DFT results

Within r²SCAN, L21 Ag2LaIn is found to have a lowest q = 0 optical phonon frequency ν_opt (minus sign if imaginary) of 77.08 cm⁻¹.
orthorhombic MnW3 (Cmmm) was studied in HSE06 (remark: doubtful), where its E_f equals 0.20 eV/atom.
Within PBEsol, NbRuNiCu (Pmmm) is found to have a Hill-averaged Poisson ratio of 0.306, a v_L (polycrystal) of 6.103 km/s, a transverse sound velocity v_t of the polycrystalline aggregate of 3.228 km/s and a Debye temperature derived from elastic moduli of 456.7 K.
Ba2AgAuO4 (C2/m) (+2.25% shear strain between [100] and [001]) was studied in PBE0+SOC, where its lowest q = 0 optical phonon frequency ν_opt (minus sign if imaginary) equals 45.41 cm⁻¹.
Within TPSS, rhombohedral Al2Ga3N4Sb (R3m) (remark: doubtful) is found to have a near-Fermi-level density of states (DOS, window half-width ≈ 0.2 eV) of 0.133 states/eV per atom.
Within PBEsol+SOC, hexagonal RhPt3 (P-6m2) (cell parameters taken from Pt3Au) is found to have a near-Fermi-level density of states (DOS, window half-width ≈ 0.2 eV) of 1.815 states/eV per atom, a maximum spin magnetic moment on a single atom of 0.252 μ_B and a highest atom-resolved orbital moment m_L in absolute value of 0.015 μ_B.
trigonal Zn5HgTe6 (P3m1) was studied in PBEsol, where its volume equals 29.0 A^3/atom.
Within r²SCAN, FeGa2Te4 (P-42m) (-3.6% uniaxial strain along [001], other dimensions held) (remark: not the ground state) is found to have a maximum spin magnetic moment on a single atom of 3.378 μ_B.
Within WC, rhombohedral Al5As2Sb3 (R3m) is found to have an E_f of -0.25 eV/atom.
trirutile-type magnesium tantalate (ε_biax = -3% in the (001) plane) was studied in r²SCAN, where its lowest q = 0 optical phonon frequency ν_opt (minus sign if imaginary) equals 28.72 cm⁻¹, its average high-frequency dielectric constant equals 4.724, its long-wavelength refractive index n_∞ averaged over polarisation directions equals 2.174 and its Δn (n_e − n_o) equals 0.115. When unstrained MgTa2O6 (P42/mnm) is measured, the refractive index is 2.07 (in the basal plane, direct focusing in a polarizing microscope).
orthorhombic InScN2 (Pmmn) (6 GPa) was studied in r²SCAN, where its d_max from N to its first coordination shell equals 2.314 Å and its relative volume variation equals -2.810 %.
Within r2SCAN+D3(BJ), trigonal Ga3InTe3S (P3m1) is found to have an E_f of -0.49 eV/atom.
Within HSE06+D3, HP1-SiS2 (P21/c) is found to have an a-axis lattice constant of 6.376 Å, a cell parameter along the b axis of 7.896 Å, a cell parameter along the c axis of 5.856 Å, a calculated density of 2.138 g/cc, an average nearest-neighbor distance of 2.123 Å and a β (conventional cell) of 103.6 degrees. Measurements on SiS2 (orthorhombic, Ibam) find a density of 2.02 g/cm³.
Within PBEsol, orthorhombic Ge2Si (Imm2) is found to have a volume of 21.7 A^3/atom.
Within PET-OMat-S (machine-learned potential), rhombohedral In3As2 (R-3m) is found to have a shear modulus (VRH average) of 9.39 GPa, a Hill Young's modulus E_H of 26.26 GPa, an elastic stiffness coefficient c11 of 59.35 GPa, an elastic stiffness coefficient c12 of 31.03 GPa, an elastic stiffness coefficient c13 of 34.58 GPa and an elastic stiffness coefficient c33 of 72.40 GPa.
trigonal Mo3TiS4Te4 (P3m1) (ε_[11-20] = +1%, uniaxial) was studied in OFR2, where its near-Fermi-level density of states (DOS, window half-width ≈ 0.4 eV) equals 0.342 states/eV per atom.
BaSn2Te3 (P-3m1) was studied in PBEsol, where its elastic stiffness coefficient c13 equals 33.77 GPa, its elastic stiffness coefficient c33 equals 63.80 GPa, its elastic stiffness coefficient c44 equals 39.24 GPa, its Hill-averaged Poisson ratio equals 0.262, its v_L (polycrystal) equals 3.452 km/s and its transverse sound velocity v_t of the polycrystalline aggregate equals 1.960 km/s.
orthorhombic PtSrO3 (Cmcm) was studied in r²SCAN, where its a-axis lattice constant equals 3.205 Å, its cell parameter along the b axis equals 10.28 Å, its cell parameter along the c axis equals 7.561 Å, its calculated density equals 8.818 g/cc and its average nearest-neighbor distance equals 2.124 Å.
tetragonal AuAgMg2Ba (I4mm) was studied in PET-OMat-S (machine-learned potential), where its lowest q = 0 optical phonon frequency ν_opt (minus sign if imaginary) equals 65.11 cm⁻¹.
orthorhombic PbZrO4 (Cmmm) was studied in PBEsol, where its calculated E_g equals 0.93 eV.
trigonal RuMn2C6N6 (P-31m) was studied in HSE06 (remark: not the ground state), where its maximum spin magnetic moment on a single atom equals 4.501 μ_B.
Within LDA, ScGaAl2N4 (P3m1) (-1.5% uniaxial strain along [0001], other dimensions held) is found to have an energy difference ΔE with respect to the unstrained lattice of 2.618 meV/atom and a σ_uniaxial (tensile > 0) of -4.686 GPa.
triclinic NbTa4 (P-1) was studied in LAK, where its near-Fermi-level density of states (DOS, window half-width ≈ 0.4 eV) equals 1.235 states/eV per atom.
Within HSE06+BSE, delafossite CuLaO2 (R-3m) (ε_[11-20] = +2%, uniaxial) (remark: doubtful) is found to have a binding energy E_b of the lowest-energy direct exciton of 0.658 eV, a first bright exciton energy E_X of 3.203 eV and a RI at 589 nm (incl. excitons) of 2.293.